Experimentally, HfN (Fm-3m) has a volume of 11.53 Å³/atom (diffraction). With PBE+SOC, we obtain for rock-salt HfN in Fm-3m a V/N of 11.7 A^3/atom.
Calculations on ZrNbSi2 in Pmmm, no. 47 (at 7.5 GPa) with PET-OMAD-S (machine-learned potential) yield a V/N of 15.7 A^3/atom.